RbKBa2P2 (space group P-4m2), 1 + 1 superlattice by HSE06 → calculated density 3.346 g/cm^3, average nearest-neighbour interatomic distance 3.330 Å, unit-cell parameter a 5.450 Å, c-axis lattice parameter 7.705 Å, mean K–neighbor distance (4 nearest neighbors) 3.315 Å, mean Rb–neighbor distance (4 nearest neighbors) 3.359 Å
SrMg2Cu (space group Cmcm) by r2SCAN → calculated density 3.284 g/cm^3, average nearest-neighbour interatomic distance 2.873 Å, unit-cell parameter a 4.321 Å, b-axis lattice constant 11.31 Å, c-axis lattice parameter 8.272 Å, mean Cu–neighbor distance (9 nearest neighbors) 2.942 Å
Li₄ReWS₆ (space group R32), 2 + 2 superlattice by r2SCAN → calculated density 5.451 g/cm^3, average nearest-neighbour interatomic distance 2.422 Å, unit-cell parameter a 6.059 Å, c-axis lattice parameter 33.93 Å, mean Re–neighbor distance (6 nearest neighbors) 2.423 Å, mean W–neighbor distance (6 nearest neighbors) 2.430 Å
LaAuCuGaSn (space group P4/nmm), 1 + 1 superlattice by PBEsol → calculated density 9.511 g/cm^3, average nearest-neighbour interatomic distance 2.665 Å, unit-cell parameter a 4.464 Å, c-axis lattice parameter 10.30 Å, mean Ga–neighbor distance (4 nearest neighbors) 2.551 Å, mean Sn–neighbor distance (4 nearest neighbors) 2.649 Å
Y₄PdAuPb₂ (space group P1̄), 2 + 2 superlattice by r2SCAN → calculated density 8.503 g/cm^3, average nearest-neighbour interatomic distance 2.978 Å, unit-cell parameter a 6.136 Å, b-axis lattice constant 8.114 Å, c-axis lattice parameter 8.987 Å, mean Pd–neighbor distance (9 nearest neighbors) 3.084 Å
ZrSnSi₂O₈ (space group P2/c), 2 + 2 superlattice by r2SCAN → calculated density 5.559 g/cm^3, average nearest-neighbour interatomic distance 1.730 Å, unit-cell parameter a 4.707 Å, b-axis lattice constant 10.63 Å, c-axis lattice parameter 4.706 Å, β angle of the conventional unit cell 90.03 °
Ni4InSb (space group F-43m) by r2SCAN → calculated density 9.466 g/cm^3, average nearest-neighbour interatomic distance 2.584 Å, unit-cell parameter a 6.915 Å, mean Ni–neighbor distance (6 nearest neighbors) 2.445 Å
TaTi (space group P6̄m2), 3 + 3 superlattice by r2SCAN → calculated density 10.61 g/cm^3, average nearest-neighbour interatomic distance 2.895 Å, unit-cell parameter a 2.912 Å, c-axis lattice parameter 14.63 Å, mean Ti–neighbor distance (12 nearest neighbors) 2.909 Å, mean Ta–neighbor distance (12 nearest neighbors) 2.965 Å
LaPdAl₂ (space group Cmcm) by r2SCAN → calculated density 5.675 g/cm^3, average nearest-neighbour interatomic distance 2.730 Å, unit-cell parameter a 4.415 Å, b-axis lattice constant 18.10 Å, c-axis lattice parameter 4.384 Å, mean Al–neighbor distance (3 nearest neighbors) 2.568 Å
FeRuAl₂ (space group P4/mmm) by PBEsol → calculated density 6.986 g/cm^3, average nearest-neighbour interatomic distance 2.534 Å, unit-cell parameter a 4.127 Å, c-axis lattice parameter 2.943 Å, mean Al–neighbor distance (8 nearest neighbors) 2.534 Å
cubic perovskite BaNbO₃ by r2SCAN → calculated density 6.706 g/cm^3, average nearest-neighbour interatomic distance 2.220 Å, unit-cell parameter a 4.100 Å, mean Nb–neighbor distance (6 nearest neighbors) 2.050 Å; vs experiment: a = 4.039 Å (diffraction)
SrCaGe₂N₂ (space group P4mm), 1 + 1 superlattice by r2SCAN → calculated density 4.823 g/cm^3, average nearest-neighbour interatomic distance 2.044 Å, unit-cell parameter a 3.765 Å, c-axis lattice parameter 7.311 Å, mean Ca–neighbor distance (5 nearest neighbors) 2.625 Å, mean Sr–neighbor distance (5 nearest neighbors) 2.630 Å
CuAgAlFeS₄ (space group I4̄), 1 + 1 superlattice by PBEsol (remark: not the ground state) → calculated density 4.170 g/cm^3, average nearest-neighbour interatomic distance 2.283 Å, unit-cell parameter a 5.342 Å, c-axis lattice parameter 10.68 Å, mean Cu–neighbor distance (4 nearest neighbors) 2.277 Å, mean Ag–neighbor distance (4 nearest neighbors) 2.465 Å
MgAlB₄ (space group P6/mmm), 2 + 2 superlattice by r2SCAN → calculated density 2.931 g/cm^3, average nearest-neighbour interatomic distance 1.961 Å, unit-cell parameter a 3.029 Å, c-axis lattice parameter 13.48 Å, mean Al–neighbor distance (12 nearest neighbors) 2.370 Å, mean Mg–neighbor distance (12 nearest neighbors) 2.489 Å
PtAuNiGa (space group P4/mmm), 2 + 2 superlattice by PBEsol → calculated density 15.32 g/cm^3, average nearest-neighbour interatomic distance 2.654 Å, unit-cell parameter a 3.947 Å, c-axis lattice parameter 14.48 Å, mean Pt–neighbor distance (12 nearest neighbors) 2.684 Å, mean Au–neighbor distance (12 nearest neighbors) 2.748 Å
Co₄Mn₂GaSi (space group P4/mmm), 1 + 1 superlattice by PBEsol → calculated density 8.409 g/cm^3, average nearest-neighbour interatomic distance 2.407 Å, unit-cell parameter a 3.948 Å, c-axis lattice parameter 5.618 Å, mean Ga–neighbor distance (8 nearest neighbors) 2.455 Å, mean Si–neighbor distance (8 nearest neighbors) 2.391 Å
MgZnPd₆Cu₄ (space group P3̄m1), 1 + 1 superlattice by r2SCAN → calculated density 9.945 g/cm^3, average nearest-neighbour interatomic distance 2.586 Å, unit-cell parameter a 4.253 Å, c-axis lattice parameter 10.47 Å, mean Mg–neighbor distance (8 nearest neighbors) 2.626 Å, mean Zn–neighbor distance (8 nearest neighbors) 2.597 Å
VPdIr₂Pt₂ (space group Cm), 2 + 2 superlattice by r2SCAN → calculated density 17.90 g/cm^3, average nearest-neighbour interatomic distance 2.674 Å, unit-cell parameter a 4.712 Å, b-axis lattice constant 8.237 Å, c-axis lattice parameter 9.062 Å, β angle of the conventional unit cell 100.5 °
Nb₂Co₃Ru (space group R3̄m) by PBEsol → calculated density 9.914 g/cm^3, average nearest-neighbour interatomic distance 2.517 Å, unit-cell parameter a 4.740 Å, c-axis lattice parameter 11.97 Å, mean Nb–neighbor distance (16 nearest neighbors) 2.840 Å
Ta₃Fe₂ (space group I4/mmm) by PBEsol → calculated density 14.56 g/cm^3, average nearest-neighbour interatomic distance 2.641 Å, unit-cell parameter a 3.105 Å, c-axis lattice parameter 15.49 Å, mean Fe–neighbor distance (9 nearest neighbors) 2.610 Å
hcp Sn (space group P6₃/mmc) by r2SCAN → calculated density 7.298 g/cm^3, mean Sn–neighbor distance (12 nearest neighbors) 3.368 Å; vs experiment: Sn (white, tetragonal, I41/amd): density = 7.31 g/cm³ (298 K)
TaVIr₂ (space group P4/mmm), 1 + 1 superlattice by r2SCAN → calculated density 17.32 g/cm^3, average nearest-neighbour interatomic distance 2.668 Å, unit-cell parameter a 2.828 Å, c-axis lattice parameter 7.390 Å, mean V–neighbor distance (12 nearest neighbors) 2.686 Å, mean Ta–neighbor distance (12 nearest neighbors) 2.832 Å
MnVFeSi (space group I4̄m2), 3 + 3 superlattice by PBEsol (remark: doubtful) → calculated density 6.918 g/cm^3, average nearest-neighbour interatomic distance 2.449 Å, unit-cell parameter a 4.033 Å, c-axis lattice parameter 16.80 Å, mean Mn–neighbor distance (8 nearest neighbors) 2.459 Å, mean Fe–neighbor distance (8 nearest neighbors) 2.451 Å
RhPt₂Ga₂ (space group Cmmm) by r2SCAN → calculated density 14.21 g/cm^3, average nearest-neighbour interatomic distance 2.567 Å, unit-cell parameter a 2.953 Å, b-axis lattice constant 16.79 Å, c-axis lattice parameter 2.982 Å, mean Ga–neighbor distance (13 nearest neighbors) 2.743 Å
HfTiS₄ (space group P3̄m1), 2 + 2 superlattice by r²SCAN+D3(BJ) → calculated density 4.729 g/cm^3, average nearest-neighbour interatomic distance 2.482 Å, unit-cell parameter a 3.528 Å, c-axis lattice parameter 23.10 Å, mean Hf–neighbor distance (6 nearest neighbors) 2.518 Å, mean Ti–neighbor distance (6 nearest neighbors) 2.446 Å
Ir2Co2SiGe (space group P4/nmm), 2 + 2 superlattice by r2SCAN → calculated density 12.94 g/cm^3, average nearest-neighbour interatomic distance 2.371 Å, unit-cell parameter a 3.604 Å, c-axis lattice parameter 11.92 Å, mean Si–neighbor distance (9 nearest neighbors) 2.452 Å, mean Ge–neighbor distance (9 nearest neighbors) 2.491 Å
FeCoNi2 (space group P4/mmm) by PBEsol → calculated density 9.102 g/cm^3, average nearest-neighbour interatomic distance 2.442 Å, unit-cell parameter a 3.454 Å, c-axis lattice parameter 3.550 Å, mean Co–neighbor distance (12 nearest neighbors) 2.465 Å
Nb₄Co₄InGa (space group P4/m), 1 + 1 superlattice by r2SCAN → calculated density 8.960 g/cm^3, average nearest-neighbour interatomic distance 2.537 Å, unit-cell parameter a 6.907 Å, c-axis lattice parameter 3.076 Å, mean In–neighbor distance (14 nearest neighbors) 2.987 Å, mean Ga–neighbor distance (14 nearest neighbors) 2.860 Å
Cr3Cu (space group Pm-3n) by PBEsol → calculated density 8.143 g/cm^3, average nearest-neighbour interatomic distance 2.303 Å, unit-cell parameter a 4.474 Å, mean Cu–neighbor distance (12 nearest neighbors) 2.501 Å
CoIr₂PdSi₂Ge₂ (space group Pm), 1 + 1 superlattice by r2SCAN → calculated density 10.81 g/cm^3, average nearest-neighbour interatomic distance 2.359 Å, unit-cell parameter a 5.468 Å, b-axis lattice constant 3.395 Å, c-axis lattice parameter 6.217 Å, β angle of the conventional unit cell 90.14 °
FeReAu₂Ga₄ (space group P2/m), 2 + 2 superlattice by PBEsol → calculated density 12.46 g/cm^3, average nearest-neighbour interatomic distance 2.540 Å, unit-cell parameter a 6.752 Å, b-axis lattice constant 2.785 Å, c-axis lattice parameter 12.97 Å, β angle of the conventional unit cell 90.28 °
AgPtCu₂ (space group P2/c), 4 + 4 superlattice by r2SCAN → calculated density 12.67 g/cm^3, average nearest-neighbour interatomic distance 2.651 Å, unit-cell parameter a 4.543 Å, b-axis lattice constant 11.11 Å, c-axis lattice parameter 4.742 Å, β angle of the conventional unit cell 109.6 °